First-principles data

We ran GGA-PBEsol on MnOs<sub>6</sub>Al<sub>5</sub> intermetallic in Cmmm and found that its mass per unit volume is 13.85 g/cm3, its mean distance to the closest neighbouring atom is 2.572 angstrom, its unit-cell edge length a is 4.222 angstrom, its unit-cell edge length b is 12.67 angstrom, its cell parameter along the c axis is 5.968 angstrom and its mean bond length between the Os site and its 14 nearest neighbours is 2.757 angstrom.

When NiO in I4/mmm (spins parallel) is calculated with MS-PBEl, the largest single-site spin moment (m<sub>max</sub>) is 1.702 Bohr magnetons. Experiment gives NiO (Fm-3m) an ordered moment of 1.94 μB (for Ni, at 2 K, by neutron diffraction, on a powder).

We ran GGA-PBEsol on In5GaAs3Sb3 in P3m1 and found that its mean atomic volume is 30.5 Å³/atom.

We ran PET-OMat-S (machine-learned potential) on V2InO6 in C2/m (+0.75% biaxial strain in the (001) plane) and found that its mean atomic volume is 12.1 Å³/atom.

When Ge<sub>7</sub>S<sub>2</sub>SeTe<sub>4</sub> in R3m is calculated with r²SCAN, the mean atomic volume is 25.2 Å³/atom.

We ran PET-OMat-S (machine-learned potential) on the niobium cobalt nickel silicide Nb<sub>2</sub>CoNi<sub>2</sub>Si<sub>4</sub> in P3m1 and found that its mean atomic volume is 14.7 Å³/atom.

When FOTb in Cmme is calculated with r2SCAN-L, the magnetic moment per atom is 0.00 μB per atom.

We ran PBEsol+DMFT on MgLaNi2Sb2 in P-3m1 and found that its largest screened d-shell local moment in the paramagnetic phase is 0.061 Bohr magnetons, its largest instantaneous d-shell magnetic moment is 0.909 Bohr magnetons and its mass enhancement m*/m is 1.202.

When the magnesium cadmium zinc oxide Mg<sub>2</sub>CdZnO<sub>4</sub> in P3m1 is calculated with GW (G0W0@r2SCAN), the calculated E<sub>gap</sub> is 2.31 eV.

We ran r²SCAN on zirconium disilicide (ZrSi<sub>2</sub>) in P6<sub>4</sub>22 and found that its C33 is 365.2 GPa, its C44 is 87.43 GPa, its Voigt-Reuss-Hill Poisson ratio ν<sub>VRH</sub> is 0.193, its polycrystalline longitudinal elastic wave velocity v<sub>l</sub> is 7.494 km/s, its polycrystalline transverse sound velocity is 4.623 km/s and its θ<sub>D</sub> from the mean sound velocity is 594.9 K. Measurements on ZrSi2 (Cmcm) find a Poisson's ratio of 0.22 and a Debye temperature of 678 K.

We ran WC on Cs<sub>3</sub>FS in Pm-3m and found that its electron band mass is 0.27 m_0.

When ZrIrCuIn intermetallic in F-43m is calculated with GGA-PBEsol, the mean atomic volume is 16.6 Å³/atom.

When the manganese titanium vanadium oxide MnTiVO<sub>4</sub> in Cm is calculated with EV93, the magnetic moment per atom is 0.37 μB per atom.

We ran r²SCAN on TiAuNiGa intermetallic in F-43m (on the lattice of TiPdNiGa) (remark: doubtful: differences from other cells or methods may come from unequal k-meshes, smearings or other settings) and found that its C11 is 203.8 GPa, its C12 is 219.9 GPa and its C44 is 73.14 GPa.

When the barium lead manganese oxide BaPbMnO<sub>4</sub> in I4mm is calculated with MS-PBEl (remark: doubtful), the electron band mass is 0.44 m_0.

When the cesium palladium mercury bromide Cs<sub>2</sub>PdHgBr<sub>6</sub> in I4/mmm is calculated with HSE06, the mean atomic volume is 36.6 Å³/atom.

We ran optB88-vdW on tetragonal barium tungstate (+2.25% shear strain between [001] and [110]) (remark: doubtful) and found that its electron band mass is 1.55 m_0.

When potassium hexafluorogallate (K<sub>3</sub>GaF<sub>6</sub>) in I4/m is calculated with GGA-PBEsol, the calculated direct band gap is 6.172 eV.

When beta-nickel monoaluminide is calculated with optB88-vdW, the polycrystalline longitudinal elastic wave velocity v<sub>l</sub> is 6.492 km/s, the polycrystalline transverse sound velocity is 3.388 km/s and the θ<sub>D</sub> from the mean sound velocity is 492.4 K.

We ran r2SCAN+rVV10 on the lead mercury selenide PbHgSe<sub>2</sub> in Amm2 and found that its mass per unit volume is 8.929 g/cm3, its mean distance to the closest neighbouring atom is 2.844 angstrom, its unit-cell edge length a is 4.318 angstrom, its unit-cell edge length b is 4.051 angstrom, its cell parameter along the c axis is 12.03 angstrom and its mean bond length between the Hg site and its 5 nearest neighbours is 2.923 angstrom.

We ran r²SCAN on Hg<sub>3</sub>Se<sub>3</sub>Te<sub>4</sub>Zn<sub>4</sub> in R3m (+1% biaxial strain in the (0001) plane) and found that its strain energy per atom is 1.434 meV per atom and its average in-plane stress (tensile positive) is 0.812 GPa.

We ran PET-OMat-S (machine-learned potential) on NaAg2PS4 in I-42m and found that its frequency of the lowest Γ-point optical mode (negative values denote imaginary frequencies) is 26.92 1/cm.

We ran mTASK on Nb<sub>2</sub>Ir<sub>3</sub>Co<sub>3</sub> intermetallic in P-6m2 (on the lattice of Mo2Ir3Co3) and found that its density of states N(E) averaged over approximately E<sub>F</sub> ± 0.2 eV is 0.784 states/eV per atom, its spin polarization around the Fermi energy is -61.62 % and its largest single-site spin moment (m<sub>max</sub>) is 1.692 Bohr magnetons.

When BGa<sub>2</sub>N<sub>3</sub> in Imm2 (at 5 GPa) is calculated with HSE06, the calculated direct band gap is 4.250 eV and the hole effective mass m<sub>h</sub>* harmonically averaged over directions is 0.499 m_0.